Within DFT (PBEsol), Be4Si3CN8 in C2 (-1.2% uniaxial strain along [001]) is found to have a mean atomic volume of 8.0 A^3/atom.
periclase (MgO) (uniaxial [111] strain of +2.25%) was studied in PET-OMat-S (machine-learned potential), where its mean atomic volume equals 9.8 A^3/atom. Measurements on unstrained MgO (Fm-3m) find a volume of 9.34 Å³/atom (296 K, diffraction).
VTe$_{2}$ in P6$_{3}$mc was studied in BEEF-vdW, where its mean atomic volume equals 27.6 A^3/atom. In the lab, VTe2 (C2/m) shows a volume of 24.47 Å³/atom (diffraction).
ordered AlClI$_{1.5}$Br$_{0.5}$ in P1 was studied in rVV10, where its mean atomic volume equals 30.8 A^3/atom.
Within r2SCAN meta-GGA, infinite-layer SrCuO2 in P4/mmm (+1.2% uniaxial strain along [110]) is found to have a mean atomic volume of 13.2 A^3/atom.
Rh$_{2}$LaSiAs in I4mm was studied in PET-OMAD-S (machine-learned potential), where its mean atomic volume equals 17.5 A^3/atom.
Within mBEEF, Ba$_{3}$GeS$_{3}$O$_{2}$ in Cmm2 is found to have a mean atomic volume of 26.8 A^3/atom.
Within vdW-DF2, PdP2S6 in Pmna is found to have a mean atomic volume of 24.3 A^3/atom.
Within HISS, SnMgP$_{2}$ in I-42d is found to have a mean atomic volume of 24.6 A^3/atom.
Within PET-OMat-S (machine-learned potential), TaTiGe in I4/mmm is found to have a mean atomic volume of 17.3 A^3/atom.
Cu$_{3}$HfS$_{4}$ in P-43m was studied in DFT (PBEsol), where its mean atomic volume equals 20.3 A^3/atom.
AlTa$_{8}$ in I4/mmm was studied in BEEF-vdW, where its mean atomic volume equals 18.1 A^3/atom.
BiCd$_{4}$Na$_{2}$K$_{2}$As$_{3}$ in I4mm was studied in DFT (PBEsol), where its mean atomic volume equals 26.8 A^3/atom.
MgNaRbO$_{2}$ in C2/c ((001)-plane biaxial strain: -1.5%) was studied in DFT (PBEsol), where its mean atomic volume equals 15.6 A^3/atom.
Within HSE06 hybrid DFT, ZnNi$_{2}$La$_{2}$ in C2/m is found to have a mean atomic volume of 20.6 A^3/atom.
Within SevenNet-0 (machine-learned potential), AuAgY$_{2}$Sr$_{2}$Se$_{2}$Te$_{4}$ in Amm2 is found to have a mean atomic volume of 29.2 A^3/atom.
ZnPd3Cu4 in Im-3m was studied in HSE06 hybrid DFT, where its mean atomic volume equals 13.4 A^3/atom.
WSrF$_{6}$ in P312 was studied in BEEF-vdW, where its mean atomic volume equals 17.8 A^3/atom.
BaO in P6$_{3}$/mmc (from an initial WZ structure) was studied in r2SCAN meta-GGA, where its mean atomic volume equals 24.9 A^3/atom.
ordered In$_{0.5}$Ga$_{0.5}$S$_{0.5}$Te$_{0.5}$ in P-3m1 was studied in r2SCAN+D3(BJ), where its mean atomic volume equals 28.1 A^3/atom.
Na2YSbO4 in P2/m was studied in r2SCAN+D3(BJ), where its mean atomic volume equals 13.7 A^3/atom.
TaYN$_{2}$ in R-3m was studied in SG4, where its mean atomic volume equals 11.9 A^3/atom.
Within r2SCAN+rVV10, MgFeF6 in R-3 (+1.6% biaxial strain in the (0001) plane) is found to have a mean atomic volume of 11.8 A^3/atom.
TiTaCN in R3m was studied in SevenNet-0 (machine-learned potential), where its mean atomic volume equals 10.5 A^3/atom.
Within r2SCAN meta-GGA, AlB$_{2}$N$_{3}$ in I-4m2 ((110)-plane biaxial strain: +1.5%) is found to have a mean atomic volume of 7.4 A^3/atom.
Within MACE-MPA-0 (machine-learned potential), GaAgY$_{4}$ in P4/mmm is found to have a mean atomic volume of 27.2 A^3/atom.
MgY2ScN in P4/mmm was studied in SevenNet-0 (machine-learned potential), where its mean atomic volume equals 21.6 A^3/atom.
Within r2SCAN meta-GGA, InBaSiF in P4/nmm is found to have a mean atomic volume of 23.9 A^3/atom.
Within AM05, NiAs-type MgSe in P63/mmc (+0.75% biaxial strain in the (0001) plane) is found to have a mean atomic volume of 21.1 A^3/atom.
Within DFT (PBEsol), Ir$_{2}$Sc$_{3}$YMg$_{4}$ in Amm2 ((010)-plane biaxial strain: -2.25%) is found to have a mean atomic volume of 20.6 A^3/atom.
CaHfO3 in C2/m was studied in DFT (PBEsol), where its mean atomic volume equals 13.9 A^3/atom.
Within DFT-LDA, CuPt$_{8}$ in I4/mmm is found to have a mean atomic volume of 14.5 A^3/atom.